With r2SCAN, we obtain for TaLa$_{3}$S$_{7}$ (Cmcm) an energy of formation of -2.1 eV/atom.
With r2SCAN, we obtain for Zn$_{2}$Pd$_{2}$AgAu$_{2}$ (C2/m) an elastic Debye temperature of 197.4 K.
With PBEsol, we obtain for AlCo$_{2}$YCa (Imm2) a lowest optical phonon at the zone centre (negative if imaginary) of 116.1 cm⁻¹.
Calculations on W2Ta2C3 (C2/m) with r2SCAN yield an energy of formation of -0.4 eV/atom.
Calculations on ordered Hf$_{0.5}$Ti$_{0.5}$ZrO (Pm) (Pm ordering, 46% unlike pairs) with r2SCAN yield a volume of 15 Å³/atom.
Calculations on CoFe$_{3}$Si$_{4}$ (R3) (+3.6% equibiaxial strain in (0001), other strain components zero) with HSE06 yield a theoretical band gap of 0.0 eV.
Calculations on AlInO$_{3}$ (R3c) with r2SCAN yield a lattice constant a of 5.141 Å, a lattice constant c of 13.33 Å, a density of 6.196 g/cm³, a mean distance to the nearest neighbour of 1.929 Å, a shortest distance from In to its first shell of neighbours of 2.103 Å and a longest distance from In to its first shell of neighbours of 2.276 Å.
Calculations on MgSc3O (Cmcm) with SevenNet-0 (machine-learned potential) (remark: doubtful: it relaxed to a cell whose proportions differ from the given one's by over 8%) yield a lowest optical phonon at the zone centre (negative if imaginary) of 68.86 cm⁻¹.
With optB88-vdW, we obtain for FeSrBa$_{2}$O$_{6}$ (Fm$\bar{3}$m) an energy of formation of -2.5 eV/atom.
With SevenNet-l3i5+D3(BJ) (machine-learned potential), we obtain for AlKTe$_{2}$ (P4$_{2}$/m) (remark: without LO-TO splitting) a top optical phonon of 316 cm-1.
With PET-MAD-S 1.6 (machine-learned potential), we obtain for sodium hexafluorotitanate (P$\bar{3}$1m) a shear modulus (Hill average) of 25.84 GPa, a Young's modulus (Hill average) of 66.18 GPa, an elastic constant C11 of 73.88 GPa, an elastic constant C12 of 30.18 GPa, an elastic constant C13 of 40.36 GPa and an elastic constant C33 of 87.87 GPa.
Calculations on CdZn$_{2}$Sn$_{3}$S$_{3}$Se$_{3}$ (Cm) with r2SCAN yield a hole mass (harmonic mean over directions) of 0.489 m_e.
With r2SCAN, we obtain for Ir$_{13}$Cr$_{3}$ (Amm2) (remark: doubtful) a net moment of 0.3 μB/atom.
Calculations on Ru2NiGeSi2 (P4/mmm) with SevenNet-l3i5 (machine-learned potential) yield an elastic constant C44 of 29.99 GPa, a Poisson's ratio (Hill average) of 0.413, a longitudinal speed of sound in a polycrystal of 5.588 km/s, a transverse speed of sound in a polycrystal of 2.153 km/s and an elastic Debye temperature of 310.3 K.
With r2SCAN+SOC, we obtain for cubic germanium telluride (Fm$\bar{3}$m) a volume of 27 Å³/atom. Experiment gives GeTe (Fm-3m) a volume of 26.81 Å³/atom (diffraction).
With r2SCAN, we obtain for GaScY$_{2}$O$_{6}$ (R$\bar{3}$) a mean electron mass of 1.00 m_e.
With PBEsol, we obtain for barium metaniobate (Pmma) (biaxially strained by -0.8% in the (010) plane) a volume of 14 Å³/atom. As measured, unstrained BaNb2O6 (P21/c) has a volume of 13.86 Å³/atom (diffraction).
With PET-MAD-S 1.6+D3(BJ) (machine-learned potential), we obtain for TaKN$_{2}$ (Fd$\bar{3}$m) an energy of formation of -1.1 eV/atom.
With PBEsol+DMFT, we obtain for CrMn$_{2}$GeS$_{6}$ (R3) (+4.5% strain applied along the [0001] axis) a largest lasting moment of a d shell in the paramagnet of 2.896 μB and a largest instantaneous moment of a d shell of 3.185 μB.
With SOGGA, we obtain for GaSrSiH (P3m1) (biaxially strained by -2.4% in the (10$\bar{1}$0) plane) a lowest optical phonon at the zone centre (negative if imaginary) of 143.6 cm⁻¹.
With r2SCAN, we obtain for Pd10SeS7 (P1) (-1% uniaxial strain along [010]) a theoretical band gap of 0.0 eV.
Calculations on CoPd2PtNi4 (P4/mmm) with LDA yield a net moment of 0.7 μB/atom.
With PBEsol, we obtain for Fe$_{3}$MoB$_{4}$ (Cm) a volume of 9 Å³/atom.
Calculations on NbRuFeIn (F-43m) (+3% biaxial strain in the (001) plane, other dimensions held) with HSE06 yield a theoretical band gap of 0.9 eV.